[AM05] Fe3N (P6322): electronic density of states near the Fermi level (within about 0.2 eV) = 0.805 states/eV per atom, spin polarization ratio near the Fermi energy = -48.82 %, max. atomic spin moment m_s = 2.081 μ_B [measured: ordered moment 2 μB (powder, for Fe, SQUID magnetometry)]
[DFT-PBE] ordered Hf0.5Zr0.5S2 (Pmmn): calculated electronic band gap = 0.8 eV